Compound & Space group & System & measured & Functional & Remark & Result \\
\hline
Hf3SSe5 & Cm & sheet, 3 layers & - & PBE+D3(BJ) & - & cleavage energy 0.46 J m-2 \\
Co$_3$IrSi$_4$ & No. 146 & Si$_{\mathrm{Co}}^{×}$, periodic cell with 32 atoms & - & PBEsol & - & average outward movement of the atoms coordinating the defect site 0.025 angstrom; maximum host-atom displacement 0.203 angstrom \\
SnGe$_2$N$_4$ & No. 11 & (010) face, 8.1 Å thick layer & - & PBE & - & mean nearest-neighbour (NN) spacing 1.864 angstrom; slab thickness between the outermost nuclei 7.111 angstrom; shortest nearest-neighbor distance 1.759 angstrom \\
rock-salt LaAs & - & (001) face, 12.4 Å thick layer & - & PBE & doubtful & electronic density of states near the Fermi level (within about 0.2 eV) 0.051 states/eV per atom \\
1T-TiS$_2$ & - & V$_{\mathrm{Ti}}^{×}$, Ti-rich chemical potentials, 27 atoms per supercell, biaxial ε$_∥$ = +1.5% in (0001) & - & LDA & doubtful: it includes the strain energy of another functional's geometry & defect formation enthalpy ΔH$_f$ 6.86 eV \\
fluorite-type NiSi$_2$ & - & (110) face, 5.8 Å thick layer & - & PBE & - & mean nearest-neighbour (NN) spacing 2.338 angstrom; slab thickness between the outermost nuclei 3.976 angstrom; shortest nearest-neighbor distance 2.312 angstrom \\
GaRu$_3$ & No. 194 & (0001) face, 8.6 Å thick layer & - & LDA (VWN) & - & computed band gap E$_g$ 0.00 eV \\
ordered GeS$_{0.5}$Se$_{0.5}$ & No. 26 & - & GeS0.5Se0.5 (alloy, Pnma): band gap 1.28 eV (optical absorption) & HSE06@PBE & - & computed band gap E$_g$ 1.35 eV \\
4H-Ge & - & (0001) face, 6.7 Å film with H-terminated surfaces & - & MACE-MPA-0 (machine-learned potential) & - & excess energy per unit surface area vs. the bulk and free H$_2$ molecules 0.300 J m-2 \\
WTaC & No. 156 & - & - & PBEsol & - & lattice parameter along the a axis 3.073 angstrom; lattice parameter c 4.741 angstrom; density 16.14 g cm⁻³; mean nearest-neighbour (NN) spacing 2.133 angstrom; shortest nearest-neighbor distance 2.118 angstrom \\
ordered W$_{0.25}$Mo$_{0.75}$ & No. 166 & - & - & rSCAN & - & electronic density of states near the Fermi level (within about 0.2 eV) 0.531 states/eV per atom; mean Fermi speed 8.040 10⁵ m/s \\
orthorhombic NiGe & Pnma & (100) surface, 5.3 Å film & - & PBEsol & - & E$_{surf}$ 1.82 J m-2 \\
SnInCu$_2$Au$_2$ & No. 107 & (100) face, 6.0 Å thick layer & - & PBE & doubtful: it includes the strain energy of another functional's geometry & E$_{surf}$ 0.77 J m-2 \\
V$_3$NbSe$_8$ & No. 12 & - & - & r2SCAN & - & electronic density of states near the Fermi level (within about 0.4 eV) 0.426 states/eV per atom; spin polarization near E$_F$ 64.84 %; maximum local spin moment 1.698 Bohr magnetons \\
Zr$_3$HfCN$_3$ & No. 38 & Ti$_{\mathrm{Hf}}$, 1/4 substitution & - & PBEsol & - & lattice parameter along the a axis 3.220 angstrom; cell parameter along the b axis 6.443 angstrom; lattice parameter c 9.118 angstrom; mean distance between the dopant and its 6 nearest neighbours 2.235 angstrom; volume change per atom -0.940 % \\
Al4PAs3 & Pmm2 & Ge substituting for P, under -2.4% of biaxial strain in the (001) plane, 1 in 4 & - & LDA & doubtful: it includes the strain energy of another functional's geometry & substitution energy 2.16 eV \\